formula, space group, system, functional, remark, result, experimental value
tetragonal AgCuCdPbSe4, I-4, -, PBEsol, -, heat of formation -0.24 eV atom⁻¹, -
tetragonal MgCu2GeTe4, I-42m, -, optPBE-vdW, -, lowest Γ-point phonon frequency excluding acoustic modes (imaginary reported as negative) 44.71 cm^-1, -
Sc3CoAl3Ge2, P-62m, -, LDA, -, density of states within about 0.2 eV of the Fermi energy 0.317 states/eV per atom, -
fcc Ca, -, +1.5% uniaxial strain along [111], SCAN, -, in-plane ρ0 × λ (⊥ c) 12.28 10⁻¹⁶ Ω m²; ρλ along the c-axis 13.30 10⁻¹⁶ Ω m², -
Ca2SnSe2S2, Pbam, -, SevenNet-0 (machine-learned potential), -, modulus of rigidity (Hill average) 16.47 GPa; modulus of elasticity (Hill average) 40.61 GPa; highest Γ-point phonon frequency of the simulation cell 246.0 cm^-1; formation energy referenced to the Pbam phases of Ca2SnS4 and Ca2SnSe4 -23.28 meV per atom; Poisson's ratio (Voigt–Reuss–Hill average) 0.233; polycrystalline longitudinal sound velocity 3.456 km s⁻¹, -
GaAl2N3, I-4m2, -, PBEsol, doubtful, me* 0.38 mₑ, -
Sn3SiGe4, Cm, +3% uniaxial strain along [001], r²SCAN, -, volume per atom 27.4 A^3/atom, -
cubic tantalum gallium fluoride (TaGaF6), Fm-3m, -, r2SCAN+SOC, -, volume per atom 23.2 A^3/atom, -
BaSrICl3, R3m, -, optB88-vdW, -, volume per atom 35.1 A^3/atom, -
monoclinic MgCu2SiS3Se, Cm, -, HSE06, -, heat of formation -0.81 eV atom⁻¹, -
tetragonal YScZr intermetallic, I4mm, -, PBEsol, -, compression modulus 58 GPa, -
triclinic strontium platinum selenide (SrPtSe6), P-1, -, r²SCAN, -, compression modulus 20 GPa, -
tetragonal La2Pt intermetallic, I4/mcm, -, HSEsol, without LO-TO splitting, top zone-centre optical mode 127 cm^-1, -
In2SnS, I-42d, +0.75% biaxial strain in the (001) plane, PBEsol, without LO-TO splitting, top zone-centre optical mode 225 cm^-1, -
α-MoO3, Pnma, on the lattice of TeO3, SOGGA11, -, computed band-gap energy 0.48 eV, "unstrained MoO3 (orthorhombic layered, Pnma): band gap = 3.0 eV"
monoclinic barium calcium lead selenide (Ba2CaPbSe4), P2/m, -, optPBE-vdW, without LO-TO splitting, top zone-centre optical mode 176 cm^-1, -
tetragonal CaLaZn intermetallic, I4mm, -, WC, -, volume per atom 28.4 A^3/atom, -
KAgO2, C2/m, -, r²SCAN, without LO-TO splitting, top zone-centre optical mode 582 cm^-1, -
tetragonal francium rubidium tantalum oxide (FrRb2TaO4), I-42m, -, HSE06, without LO-TO splitting, top zone-centre optical mode 844 cm^-1, -
hexagonal ZrPd2In intermetallic, P6_3/mmc, -, GAM, -, heat of formation -0.44 eV atom⁻¹, -
TlAgSe, P4/nmm, on the lattice of KAgSe, LDA (VWN), -, computed minimum direct band gap 0.572 eV, -
orthorhombic SiC, Imm2, at 4 GPa, r²SCAN, -, volume per atom 11.1 A^3/atom, SiC (R3m) at ambient pressure: volume = 10.36 Å³/atom (diffraction)
Mg4CdZnS6, P2/m, -, PBEsol, -, computed band-gap energy 1.40 eV, -
trigonal calcium copper selenide (CaCu2Se2), P-3m1, -, r²SCAN, -, me* 0.15 mₑ, -